Simulation summary

cubic Rb$_{2}$OsF$_{6}$ (Fm-3m, no. 225), neutral F interstitial ($\mathrm{F_{i}}$), supercell of 36 atoms / r2SCAN+D3(BJ)-ATM / spin polarization P close to the Fermi level -95.92 % / net spin magnetic moment per cell 7 μ_B / maximum local spin moment 1.269 μ_B
tetragonal MnAu$_{4}$Al$_{2}$ (I4/mmm, no. 139), neutral Mn interstitial ($\mathrm{Mn_{i}}$), supercell of 28 atoms / PBEsol / greatest distance moved by any host atom 0.069 Å
trigonal Cd$_{3}$Hg$_{3}$SeTe$_{5}$ (P3m1, no. 156), neutral Se interstitial ($\mathrm{Se_{i}}$), supercell of 36 atoms / HSE06 / calculated widest band gap in the vicinity of the Fermi level 0.932 eV / calculated energy of the lowest unoccupied state relative to the highest occupied state 0.932 eV
BaAuIn2Si (Fmm2) / r2SCAN / lattice parameter along the a axis 6.604 Å / lattice constant b 6.608 Å / lattice parameter c 11.57 Å / crystal density 7.785 g cm⁻³ / mean NN distance 2.821 Å / average distance between each Si atom and its closest neighbour 2.463 Å
orthorhombic WCrB (100) (Immm, no. 71), 4.6 Å thin film / PET-OMat-S (machine-learned potential) / surface energy 3.87 J/m²
triclinic Ba$_{5}$Sr$_{4}$Ca$_{4}$ (P-1, no. 2), neutral Ca vacancy ($\mathrm{V_{Ca}}$) (site 1 of 2), supercell of 26 atoms / r2SCAN / average outward displacement of the defect's nearest neighbors -0.246 Å / greatest distance moved by any host atom 0.825 Å
orthorhombic KZrF$_{5}$ (001) (Immm, no. 71), 4.6 Å thin film / HSE06 / calculated band gap 8.03 eV
tetragonal CaZn$_{4}$Ge$_{3}$ (P4/mmm, no. 123) / r2SCAN / lattice parameter along the a axis 4.311 Å / lattice parameter c 8.013 Å
orthorhombic La$_{3}$CuO$_{6}$ (Cmc2$_{1}$, no. 36), neutral O vacancy ($\mathrm{V_{O}}$) (site 4 of 4), supercell of 40 atoms / r2SCAN / net spin magnetic moment per cell 6 μ_B / maximum local spin moment 0.890 μ_B
Au2AgTe4 (C2/c), neutral Au interstitial, 28-atom cell, from the pure elements / TM (remark: doubtful: it includes the strain energy of another functional's geometry) / E$_{f}$ 0.04 eV
orthorhombic YCu$_{3}$Ga$_{2}$ (Cmmm, no. 65), neutral Ga vacancy ($\mathrm{V_{Ga}}$), supercell of 36 atoms / r2SCAN / average outward displacement of the defect's nearest neighbors -0.050 Å / greatest distance moved by any host atom 0.166 Å
cubic perovskite strontium ferrate(IV), Cd atom occupying a Fe lattice site ($\mathrm{Cd_{Fe}}$), 1 of 7 replaced / HSE06 (remark: doubtful: it includes the strain energy of another functional's geometry) / substitution energy 3.92 eV
orthorhombic CsGaBr$_{4}$ (cesium tetrabromogallate) (Pnma, no. 62), (100) surface, 6.1 Å thin film / r2SCAN / E$_{vac}$ − E$_{VBM}$ 7.27 eV
monoclinic Ga$_{3}$Al$_{3}$P$_{4}$As$_{2}$ (Cm, no. 8), Zn atom occupying a Ga lattice site ($\mathrm{Zn_{Ga}}$) (site 3 of 3), 1 of 9 replaced / HSE06 / calculated widest band gap in the vicinity of the Fermi level 1.842 eV / calculated energy of the lowest unoccupied state relative to the highest occupied state 0.000 eV
tetragonal Au$_{4}$Cu$_{4}$In (100) (I4/m, no. 87), 4.0 Å thin film / PBEsol / surface energy 1.38 J/m²
monoclinic Ge$_{2}$Si (C2, no. 5), B atom occupying a Si lattice site ($\mathrm{B_{Si}}$) (next to 2 Ge and 2 Si), 1 of 16 replaced / r2SCAN / lattice parameter along the a axis 8.234 Å / lattice constant b 8.199 Å / lattice parameter c 7.004 Å / average of the 4 shortest interatomic distances from the doping site 2.130 Å / volumetric strain based on volume per atom -1.393 %
Ca2GeO4 (Fddd) / LDA / hole eff. mass (directional harmonic avg.) 1.470 m_0
GaSe (C2/m) / rev-vdW-DF2 / average volume per atom 24.9 A^3/atom [experiment: GaSe (P63/mmc): volume 24.13 Å³/atom (diffraction)]
orthorhombic SrCaSnO$_{4}$ (Cmcm, no. 63) / rigid-ion Morse (force field) / highest Gamma-point phonon wavenumber of the calculated cell 905.5 cm⁻¹
trigonal Pd$_{2}$InS$_{3}$ (P-3m1, no. 164), P atom occupying a S lattice site ($\mathrm{P_{S}}$), 1 of 18 replaced / r2SCAN / lattice parameter along the a axis 7.177 Å / lattice parameter c 5.104 Å / average of the 4 shortest interatomic distances from the doping site 2.454 Å / volumetric strain based on volume per atom -0.173 %
monoclinic FrGaS$_{2}$ (C2/c, no. 15) / r2SCAN / electron effective mass 0.29 m_0
tetragonal Mo$_{4}$Cr (110) (I4/m, no. 87), 14.6 Å thin film / HSE06 / vacuum work function 3.91 eV
monoclinic YSc$_{3}$Pt$_{4}$Ag$_{4}$ (Cm, no. 8) / HSE06 / formation energy per atom -0.86 eV/atom
orthorhombic Hf$_{6}$Fe$_{5}$Ni (Immm, no. 71), neutral Fe vacancy ($\mathrm{V_{Fe}}$) (site 2 of 3), supercell of 24 atoms / PBEsol / density of states within about 0.4 eV of the Fermi energy 0.662 states/eV per atom
orthorhombic LaRhNiP$_{2}$ (Cmme, no. 67) / TM / density of states within about 0.4 eV of the Fermi energy 0.499 states/eV per atom
CdSe (Fm-3m), Lu substituting for Cd, 1 in 16 / PET-MAD-S 1.6 (machine-learned potential) / substitution energy -3.47 eV
Nb2Mo3 (R-3m) / r2SCAN / formation energy per atom -0.12 eV/atom
RhNiZn2 (Fm-3m), (110) surface, 8.2 Å film / vdW-DF3-opt2 / surface energy 1.82 J/m²
alpha-V2O5 (Pmmn), H substituting for O (1-fold site), 5% H / PBEsol+U / net spin magnetic moment per cell 1 μ_B / maximum local spin moment 0.694 μ_B
TiTa2NbC4 (P4/mmm), neutral Nb-on-Ta antisite, 32-atom cell, from the pure elements / HSE06 (remark: doubtful: it includes the strain energy of another functional's geometry) / E$_{f}$ 0.16 eV
orthorhombic ordered CaGa$_{0.5}$Al$_{0.5}$ (Cmcm, no. 63) / HISS / density of states within about 0.4 eV of the Fermi energy 0.433 states/eV per atom
monoclinic B$_{4}$PAs$_{2}$Sb (Cm, no. 8), neutral B vacancy ($\mathrm{V_{B}}$) (next to 1 As, 2 P and 1 Sb), 48-atom simulation cell, with respect to the elemental phases / PBEsol+D3(BJ) (remark: doubtful: it includes the strain energy of another functional's geometry) / E$_{f}$ 2.21 eV